When GeAs2Te4 [R-3m] is calculated with HSE, the calculated least direct gap is 0.68 eV.
When NaMnSe2 [Pm] is calculated with r²SCAN, the calculated least direct gap is 0.38 eV.
When AlF3 [Pm-3m] is calculated with HSE, the calculated least direct gap is 10.95 eV. In experiments on AlF3 (R-3c), the band gap is 11.0 eV (approximate value).
We ran HSE on AgInP2Se6 [R3] and found that its calculated least direct gap is 1.70 eV.
We ran HSE on Ba2H4P2O6(HPO4) [P1] and found that its calculated least direct gap is 7.73 eV.
We ran HSE on Ba3ZrO5 [Immm] and found that its calculated least direct gap is 4.19 eV, its density is 5.99 g/cm³ and its energy above competing phases is 58 meV/atom.
When CuReO4 [Cc] is calculated with r²SCAN, the calculated least direct gap is 1.35 eV.
We ran HSE on HgCdP2S6 [P-31c] and found that its calculated least direct gap is 2.64 eV.
When KCd4P3 [R-3m] is calculated with HSE, the calculated least direct gap is 0.62 eV.
We ran r2SCAN+rVV10 on Tl2ThCl6 [I4/mmm] and found that its calculated least direct gap is 4.03 eV.
We ran HSE on TlThF5 [Amm2] and found that its calculated least direct gap is 5.28 eV, its density is 6.82 g/cm³ and its energy above competing phases is 134 meV/atom.
We ran HSE on Ba5In4Te4S7 [Imm2] and found that its calculated least direct gap is 2.00 eV. As measured, Ba5In4Te4S7 (Imm2) has a band gap of 2.13 eV (optical absorption edge).
When SrMn2O4 [Ama2] is calculated with r2SCAN+U+rVV10, the calculated least direct gap is 1.49 eV.
When RbBa2InS4 [Ama2] is calculated with r²SCAN, the calculated least direct gap is 2.93 eV.
When Ba2PtHfO6 [Fm-3m] is calculated with HSEsol, the calculated least direct gap is 3.63 eV, the density is 9.32 g/cm³ and the energy above competing phases is -19 meV/atom.
We ran r2SCANh on AcAgO2 [R-3m] and found that its calculated least direct gap is 3.96 eV, its calculated band gap with spin-orbit coupling is 3.51 eV, its density is 7.20 g/cm³ and its energy above competing phases is 22 meV/atom.
We ran HSE on YScS3 [Pnma] and found that its calculated least direct gap is 2.95 eV.
We ran HSE on K5HCl4 [I4/m] and found that its calculated least direct gap is 5.50 eV.
When RbSrBr3 [Cmcm] is calculated with HSE, the calculated least direct gap is 5.66 eV.
We ran HSE on AgMgScF6 [Imma] and found that its calculated least direct gap is 5.14 eV.
We ran HSE on La2OSeF2 [R-3m] and found that its calculated least direct gap is 3.98 eV, its density is 6.16 g/cm³ and its energy above competing phases is 22 meV/atom.
We ran r2SCAN+U on BaLuFe4O7 [P1] and found that its calculated least direct gap is 1.67 eV.
We ran GGA-PBE on RbFeCl3 [Imm2] and found that its calculated least direct gap is 0.19 eV.
We ran HSE on CsTa(PO4)2 [C2/m] and found that its calculated least direct gap is 5.20 eV.